Calculated properties

Compound	Space group	System	Functional	Remark	Result	expt.
HfTaN2	P-6m2	-	DFT-PBE	-	mean atomic volume 11.2 A^3/atom	-
antiperovskite BiNSr3	-	-	LAK	-	calculated bandgap 0.42 eV	band gap = 0.89 eV (powder, diffuse reflectance)
NaPCO	R3m	-	DFT (r2SCAN)	-	m_e* 1.42 m_0	-
cubic Rb	Im-3m	-	DFT (r2SCAN)	-	electrical resistivity at 300 K 4.9 μΩ-cm	resistivity = 12.5 μΩ cm (bcc, 293.15 K)
cubic Ag3Br4Cu	Pm-3m	-	DFT-PBEsol	-	mean atomic volume 21.9 A^3/atom	-
tetragonal C3HfZr2	I4/mmm	on the lattice of Zr2TaC3	DFT-PBEsol	-	average DOS within approximately ±0.2 eV of the Fermi level 0.140 states/eV per atom	-
trigonal C2HfSi	P3m1	-1.6% biaxial strain in the (0001) plane	DFT-PBEsol	-	compression modulus 182 GPa	-
trigonal ordered Mg0.5Zn0.5Se	P3m1	-	MS2	-	frequency of the lowest Γ-point optical mode (negative values denote imaginary frequencies) 53.85 cm^-1	-
WC-type NTa	-	+0.75% uniaxial strain along [1-100]	DFT-PBE	-	mean atomic volume 11.0 A^3/atom	unstrained NTa (P-6m2): volume = 10.78 Å³/atom (diffraction)
rhombohedral InNaSe2	R-3m	-	DFT-PBEsol	-	mean atomic volume 23.7 A^3/atom	volume = 23.79 Å³/atom (diffraction)
tetragonal CdTi	P4/nmm	+1% biaxial strain in the (001) plane	DFT (r2SCAN)	-	(ρλ)_ab 14.04 10⁻¹⁶ Ω m²; ρ × λ parallel to the c axis 20.10 10⁻¹⁶ Ω m²; mean biaxial stress (tension positive) 1.599 GPa	-
cubic HfNiSi	F-43m	-	SCAN	-	c44 99.12 GPa; ν_VRH 0.257; speed of sound (longitudinal, polycrystalline) 5.686 km/s; transverse wave speed c_T in a polycrystalline solid 3.253 km/s; θ_D from elastic constants 430.1 K	-
CsAu3Se2	P-3m1	-	PBE0	-	calculated minimum vertical band gap 3.393 eV	-
NaH	Fm-3m	-	DFT-PBEsol	-	ν_VRH 0.170; speed of sound (longitudinal, polycrystalline) 5.948 km/s; transverse wave speed c_T in a polycrystalline solid 3.751 km/s; θ_D from elastic constants 513.1 K	-
rhombohedral ordered Ga0.5Al0.5N	R-3m	+2% biaxial strain in the (11-20) plane	DFT-PBEsol	-	speed of sound (longitudinal, polycrystalline) 8.643 km/s; transverse wave speed c_T in a polycrystalline solid 5.250 km/s; θ_D from elastic constants 825.4 K	-
GaAlBAs3	P3m1	+1% biaxial strain in the (11-20) plane	GW (G0W0 from PBE)	-	calculated bandgap 0.76 eV	-
Cu3Au-type Pt3Sc	-	-	DFT-PBEsol	-	mean atomic volume 15.4 A^3/atom	volume = 15.50 Å³/atom (diffraction)
zinc-blende AlP	F-43m	-	DFT-PBEsol	without LO-TO splitting	highest phonon wavenumber at q = 0 (without LO–TO splitting) 434 cm^-1	zone-centre TO phonon = 54.5 meV (zincblende)
trigonal C2Hf2NZr	P-3m1	-	DFT-PBEsol	-	compression modulus 253 GPa	-
tetragonal ordered Mg0.5Cd0.5S	P-4m2	+2% biaxial strain in the (001) plane	PET-OMAD-S (machine-learned potential)	-	orientation-averaged phonon thermal conductivity at 300 K 10.40 W/m·K; κ_L perpendicular to c at 300 K 11.63 W/m·K; κ_L along the c axis at 300 K 7.944 W/m·K; Tr(κ_L)/3 at 300 K with zero isotopic mass variance 10.72 W/m·K	-
rhombohedral CNNaO	R3m	-	vdW-DF-C09	-	m_e* 0.61 m_0	-
Cu2O	Pn-3m	+0.5% biaxial strain in the (001) plane	DFT-PBEsol	-	m_e* 0.94 m_0	unstrained Cu2O (Pn-3m): electron mass = 0.99 m_e
trigonal Al2InP2Sb	P3m1	-	DFT (LDA)	-	enthalpy of formation -0.28 eV/atom	-
tetragonal Ru2Ta3W	P4/mmm	-	DFT-PBEsol	without LO-TO splitting	highest phonon wavenumber at q = 0 (without LO–TO splitting) 203 cm^-1	-
LaAuGe	P63mc	+1.6% uniaxial strain along [0001]	revPBE	-	calculated bandgap 0.00 eV	-
rock-salt PbSe	Fm-3m	-	DFT-PBE	-	mean atomic volume 30.1 A^3/atom	volume = 28.45 Å³/atom (120 K, diffraction)
hexagonal AgIr	P-6m2	-	DFT-PBEsol	-	enthalpy of formation 0.39 eV/atom	-
Ga2PN	P-4m2	-	DFT-PBEsol	-	mean atomic volume 15.4 A^3/atom	-
rhombohedral NaO2Tl	R-3m	at 4.5 GPa	MS2	-	harmonic average of the effective mass of holes over crystal directions 1.060 m_0	-
trigonal BeSeTeZn	P3m1	+1.5% biaxial strain in the (0001) plane	DFT-PBEsol	-	frequency of the lowest Γ-point optical mode (negative values denote imaginary frequencies) 58.55 cm^-1; orientation-averaged phonon thermal conductivity at 300 K 18.64 W/m·K; κ_L perpendicular to c at 300 K 20.31 W/m·K; κ_L along the c axis at 300 K 15.30 W/m·K; Tr(κ_L)/3 at 300 K with zero isotopic mass variance 20.38 W/m·K	-
TiSiO4	I-4m2	-	PET-OMat-S (machine-learned potential)	-	frequency of the lowest Γ-point optical mode (negative values denote imaginary frequencies) 238.0 cm^-1; orientation-averaged phonon thermal conductivity at 300 K 18.25 W/m·K; κ_L perpendicular to c at 300 K 17.97 W/m·K; κ_L along the c axis at 300 K 18.81 W/m·K; Tr(κ_L)/3 at 300 K with zero isotopic mass variance 18.35 W/m·K	-
zinc blende AsB	-	+0.8% biaxial strain in the (111) plane	GFN1-xTB (tight binding)	-	mean atomic volume 13.2 A^3/atom	unstrained AsB (F-43m): volume = 13.63 Å³/atom (diffraction)